DFT results

Q: What does optB88-vdW give for Zr$_{2}$InC MAX phase?
A: The volume per atom is 18.4 Å³/atom.

Q: What does AM05 give for L21 Ru$_{2}$MnSi (remark: in its own antiferromagnetic order)?
A: The magnetic moment is 0.00 μB per atom.

Q: What does revPBE+D3 give for BaNiF$_{4}$ (barium nickel fluoride) [Cmc2$_{1}$]?
A: The ion-clamped dielectric constant is 2.93.

Task: estimate the r2SCAN result for spinel HgCr$_{2}$S$_{4}$.
Answer: volume per atom 19.5 Å³/atom

Q: What does LDA give for CoP$_{2}$ (cobalt phosphide) [P2$_{1}$/c]?
A: The calculated energy gap is 0.53 eV.
Experiment gives it a band gap of 0.34 eV (powder, temperature dependence of resistivity).

Q: What does BLYP give for TaCl$_{5}$ (tantalum chloride) [C2/m] (remark: it relaxed far from the starting structure)?
A: The formation energy is -1.47 eV per atom.
Measurements on it find a formation enthalpy of -205.05 kcal/mol (298 K, chlorination calorimetry).

Q: What does BLYP give for fluorite-type PbF$_{2}$?
A: The C33 is 98.4 GPa, the C44 is 19.4 GPa and the C66 is 19.4 GPa.
Measurements on it find a C44 of 24.54 GPa (fluorite, single crystal).

Q: What does r²SCAN0 give for cubic perovskite BaSnO$_{3}$?
A: The volume per atom is 13.8 Å³/atom.
Measurements on it find a volume of 13.87 Å³/atom (diffraction).